{"formula": "(0 0 1)-oriented AsCoLi surface", "sg": "P4/nmm, tetragonal", "case": "thickness t = 12.1 Å", "xc": "DFT (PBEsol)", "surface energy [J/m²]": 0.43}
{"formula": "PtS2Se2Sn", "sg": "C2/m, monoclinic", "xc": "r2SCAN+rVV10", "computed smallest direct gap [eV]": 1.103}
{"formula": "(1 1 0)-oriented GeSe2Sn surface", "sg": "Cmc21, orthorhombic", "case": "thickness t = 8.3 Å", "xc": "DFT (r2SCAN)", "electron affinity [eV]": 3.83}
{"formula": "rutile-type O2Rh", "case": "Al_Rh, 1 out of 8", "xc": "optB86b-vdW", "remark": "doubtful: it includes the strain energy of another functional's geometry", "substitution energy [eV]": -5.20}
{"formula": "CrMnP2S6", "sg": "C2, monoclinic", "case": "two-dimensional structure, 1-layer-thick film", "xc": "rev-vdW-DF2", "work function [eV]": 4.66}
{"formula": "MoPt", "case": "(001)-oriented slab, approximately 10 Å in thickness, {10-10}-oriented with respect to the parent hexagonal axes", "xc": "vdW-DF-cx", "work function [eV]": 4.87}
{"formula": "Al4CuInS8", "sg": "R3m, rhombohedral", "case": "Cu_S^{×} (next to 2 Al, 1 Cu and 1 In), supercell of 28 atoms", "xc": "DFT (PBE)", "mean outward shift of the defect site's first shell of neighbours [Å]": -0.061, "largest shift of a host atom [Å]": 1.052}
{"formula": "CdZnSSe", "sg": "Cm", "case": "neutral Se-on-Cd antisite (site 1 of 3), 36-atom cell, from the pure elements", "xc": "PBE+D3", "remark": "doubtful: it includes the strain energy of another functional's geometry", "formation energy [eV]": 2.77}
{"formula": "HgS3Sb", "sg": "P-1, triclinic", "xc": "DFT (LDA)", "formation energy [eV per atom]": -0.08}
{"formula": "(0 0 1)-oriented Si6Ti2W surface", "sg": "C222, orthorhombic", "case": "thickness t = 12.9 Å", "xc": "DFT (PBEsol)", "work function [eV]": 3.80}
{"formula": "(1 1 0)-oriented InN5Sc4 surface", "sg": "I4/mmm, tetragonal", "case": "thickness t = 6.8 Å", "xc": "DFT (PBEsol)", "mean distance to the nearest neighbour [Å]": 2.194, "distance between the film's outermost nuclei [Å]": 4.630, "shortest distance between two atoms [Å]": 2.163}
{"formula": "CdSe2Zn", "sg": "P3m1, trigonal", "xc": "DFT (PBE)", "computed band gap [eV]": 1.08, "measured": "CdSe2Zn (alloy, F-43m): band gap = 2.1 eV (experimental value quoted from Adachi's 2009 compilation)"}
{"formula": "Zr5Al2C3", "sg": "C2/m", "case": "P substituting for C (site 2 of 2), 1 in 9", "xc": "DFT (PBEsol)", "lattice constant a [Å]": 5.784, "lattice constant b [Å]": 3.339, "lattice constant c [Å]": 17.20, "mean distance from the doped site to its 6 nearest neighbours [Å]": 2.450, "change in volume per atom [%]": 1.953}
{"formula": "CsRbGa2S4", "sg": "C2", "case": "(100) surface, 10.6 Å film", "xc": "PBE+D4", "ionization energy [eV]": 4.86}
{"formula": "TiSn3Se8", "sg": "P-3m1", "case": "neutral Se vacancy (site 1 of 4), 36-atom cell, from the pure elements", "xc": "DFT (LDA)", "remark": "doubtful: it includes the strain energy of another functional's geometry", "formation energy [eV]": 1.28}
{"formula": "SSeZr", "case": "two-dimensional structure", "xc": "DFT (r2SCAN)", "remark": "doubtful", "electron affinity [eV]": 5.09}